Calculated properties

Crystal, Symmetry, System, experimental value, Functional, Remark, Result
vulcanite (CuTe), -, -, "formation enthalpy = -23.6 kJ/mol, or -0.1223 eV/atom (powder, 298 K, emf)", MACE-MPA-0 (machine-learned potential), doubtful: it includes the strain energy of another functional's geometry, formation energy from the elements -0.06 eV/atom
Al5P4As, #82, -, -, HSE06@PBE, -, calculated largest gap near EF 2.271 eV; calculated E_gap (HOMO-LUMO) 2.271 eV
HfTiN2, #164, -, -, PBE, -, density of states at the Fermi energy 0.409 states/eV per atom; mean carrier speed at the Fermi energy 4.090 10⁵ m/s
Mg2SnGeO6, #146, -, -, rigid-ion Morse (force field), -, V/N 10.5 Å3/atom
(010) Na3In2CoO6 surface, #12, 9.4-Å-thick slab, -, HSE06, -, calculated energy gap 2.81 eV
Mg4SnGeSi2N8, #1, "gallium dopant on a silicon site (Ga_Si) (site 1 of 2), 1 out of 4", -, PBEsol+D3, -, cell spin magnetic moment 0.971 μ_B; maximum local spin moment 0.225 μ_B
MgAg, P4/mmm, "Pt substituting for Ag, under +1.5% of biaxial strain in the (001) plane, 1 in 16", -, PET-OMat-S (machine-learned potential), -, energy of substitution -1.22 eV
ZrTaVSi6, #3, -, -, PBE, -, calculated energy gap 0.00 eV
NaBi, #123, -, -, r2SCAN+rVV10, -, D(E) averaged from about 0.2 eV below to about 0.2 eV above EF 0.345 states/eV per atom; mean carrier speed at the Fermi energy 11.21 10⁵ m/s
wurtzite ZnS, P63mc, "neutral S vacancy, 36-atom cell", "undoped ZnS (2H, P63mc): band gap = 3.91 eV (2 K, gap at Gamma)", PBEsol, -, calculated largest gap near EF 2.433 eV; calculated E_gap (HOMO-LUMO) 2.433 eV
(100) ZrTaIr2Si2 surface, #31, 7.7-Å-thick slab, -, r²SCAN, -, E_vac − EF 4.62 eV
Al3GaC2O2, #6, -, -, r2SCAN+D3(BJ), doubtful: it includes the strain energy of another functional's geometry, excess enthalpy over a mechanical mixture of R3m Ga2CO and R3m Al2CO -23.23 meV atom⁻¹
Mg5Cd, #12, -, -, PBE, -, D(E) averaged from about 0.4 eV below to about 0.4 eV above EF 0.382 states/eV per atom
(110) 3C-SiC surface, -, H-terminated 15.4 Å slab, -, AM05, doubtful: it includes the strain energy of another functional's geometry, surface energy referenced to the bulk and molecular H2 -0.022 J/m^2
Y3ScIn2N6, #47, -, -, PBEsol, -, calculated energy gap 0.38 eV
WTaN2, #187, "neutral nitrogen vacancy defect (Vac_N), supercell size: 36 atoms, reference: pure elements", -, MACE-MPA-0 (machine-learned potential), -, formation enthalpy 2.24 eV